Compound, Space group, expt., Theory, Remark, Result
SrRuSi₂, "P2₁/m, no. 11", -, r2SCAN meta-GGA, "metallic, and in good metals electrons carry most of the heat", ratio of bulk to shear moduli (K/G) 1.80; longitudinal sound velocity vL 5.91 km/s; transverse speed of sound 3.34 km/s; average sound velocity 3.71 km/s; Debye temperature (ΘD) 412 K; lower limit of lattice thermal conductivity 0.97 W m-1 K-1
LaCrReO₆, "P-31c, no. 163", -, r2SCAN+U, -, magnitude of the spin contribution to the chromium magnetic moment in the presence of SOC 2.39 Bohr magnetons; magnitude of the spin contribution to the rhenium magnetic moment in the presence of SOC 0.37 Bohr magnetons
BaNbO₂N, "P4/mmm, no. 123", -, r2SCAN shifted to the HSE06 gap, -, n⊥c (λ = 589 nm) 2.37; nc(589 nm) 4.20
Mn₂FeAlC, "P4/mmm, no. 123", -, r2SCAN meta-GGA, -, maximum spin moment within an atomic sphere 2.82 Bohr magnetons
SrPb₂PtO₆, "P2₁/c, no. 14", -, r2SCAN meta-GGA, -, average net Bader charge per Sr atom 1.63 e; average net Bader charge per Pb atom 1.55 e; average net Bader charge per Pt atom 1.74 e; average net Bader charge per O atom -1.08 e
CaIrPtGa2, P4/nmm, -, r2SCAN meta-GGA, -, ε2 at 0.5 eV excluding the intraband (Drude) term 67; ε2 at 0.75 eV excluding the intraband (Drude) term 73; ε2 at 1 eV excluding the intraband (Drude) term 54; ε2 at 1.25 eV excluding the intraband (Drude) term 33; ε2 at 1.5 eV excluding the intraband (Drude) term 23; ε2 at 2 eV excluding the intraband (Drude) term 19
α-MnSO₄, -, "ordered moment = 4.8 μB (for Mn, 4.2 K, neutron powder diffraction)", r2SCAN+U, -, maximum spin moment within an atomic sphere 4.24 Bohr magnetons; mean spin-splitting energy over the uppermost 1 eV of the occupied bands 0.011 eV; mean spin-splitting energy over the first 1 eV of the unoccupied bands 0.010 eV; energy by which the best altermagnetic configuration is favored over the best non-altermagnetic one 0.7 meV per magnetic atom
MoMnRh₆, "P4/mmm, no. 123", -, r2SCAN meta-GGA, -, G 150 GPa; Young's modulus (Y) 376 GPa; Poisson's ratio 0.25; mass per unit volume 11.5 g/cm3; bulk modulus 255 GPa; universal anisotropy factor AU 0.45